DFT results

1. TiV$_2$NbO$_8$ (space group Cmmm, no. 65), -1.2% biaxial strain in the (100) plane: GGA-PBEsol volume 10.2 Å³/atom
2. ordered Ga$_{0.4}$Al$_{0.6}$As (space group R3m, no. 160), -3% biaxial strain in the (10-10) plane: GGA-PBE volume 22.7 Å³/atom
3. AlF$_3$ (space group Pm$\bar{3}$m, no. 221): GGA-PBEsol volume 11.9 Å³/atom; vs measured: AlF3 (R-3c): volume 10.90 Å³/atom (diffraction)
4. α-GeTe (space group R3m, no. 160): rVV10 volume 29.4 Å³/atom; vs measured: GeTe (Fm-3m): volume 26.81 Å³/atom (diffraction)
5. Hf$_2$TiO$_6$ (space group P$\bar{3}$m1, no. 164): SevenNet-l3i5 (machine-learned potential) volume 10.4 Å³/atom
6. marcasite-type RuP$_2$ (space group Pnnm, no. 58), +3% uniaxial strain along [100]: GGA-PBEsol volume 14.5 Å³/atom; vs measured: unstrained RuP2 (Pnnm): volume 14.42 Å³/atom (diffraction)
7. Sc2ZrAs2Se2 (space group Pmmm), +1% biaxial strain in the (001) plane: LDA volume 21.6 Å³/atom
8. Ga4Al2N3P3 (space group P3m1), at 9 GPa: LDA volume 14.1 Å³/atom
9. ordered Sn$_{0.2}$Ge$_{0.8}$Se (space group Cm, no. 8): SCAN volume 24.0 Å³/atom
10. antiperovskite Co$_3$SnC: GGA-PBE volume 11.3 Å³/atom
11. B2 MgSc (space group Pm-3m): PBEsol+U volume 22.6 Å³/atom
12. KNbO3 (space group Pm-3m): revPBE volume 13.3 Å³/atom; vs measured: KNbO3 (P4mm): volume 12.98 Å³/atom (diffraction)
13. beta-quartz SiO$_2$, -1% biaxial strain in the (10-10) plane: BKS (force field) volume 13.7 Å³/atom; vs measured: unstrained SiO2 (P6222): volume 13.23 Å³/atom (diffraction)
14. Pb$_2$SnTi$_3$O$_9$ (space group P4/mmm, no. 123): GGA-PBE volume 12.4 Å³/atom
15. Cd$_2$SbBr (space group P3m1, no. 156): LDA volume 27.6 Å³/atom
16. HfP2S6 (space group Fdd2): PET-MAD-S 1.6 (machine-learned potential) volume 27.5 Å³/atom
17. ordered In$_{0.5}$Al$_{0.5}$P (space group P3m1, no. 156): MACE-MPA-0 (machine-learned potential) volume 23.6 Å³/atom
18. ordered AlP$_{0.5}$As$_{0.5}$ (space group F$\bar{4}$3m, no. 216): GGA-PBEsol volume 21.7 Å³/atom
19. ZrTe$_2$ (space group P$\bar{3}$m1, no. 164): rVV10 volume 31.2 Å³/atom
20. Ba4BiSb (space group I4mm): PET-MAD-S 1.6 (machine-learned potential) volume 43.7 Å³/atom
21. ordered In$_{0.125}$Ga$_{0.875}$S (space group P3m1, no. 156): SevenNet-0+D3(BJ) (machine-learned potential) volume 21.9 Å³/atom
22. Ge (space group Ia$\bar{3}$, no. 206), -1% biaxial strain in the (111) plane: PET-OMat-S (machine-learned potential) volume 21.5 Å³/atom; vs measured: unstrained Ge (Fd-3m): volume 22.64 Å³/atom (298 K, diffraction)
23. Cu2InAlO4 (space group C2/m), +1% uniaxial strain along [100]: GGA-PBE volume 12.4 Å³/atom
24. ordered Sr$_{0.5}$Ca$_{0.5}$Ti$_{0.5}$Zr$_{0.5}$O$_3$ (space group F$\bar{4}$3m, no. 216): MACE-MPA-0 (machine-learned potential) volume 13.2 Å³/atom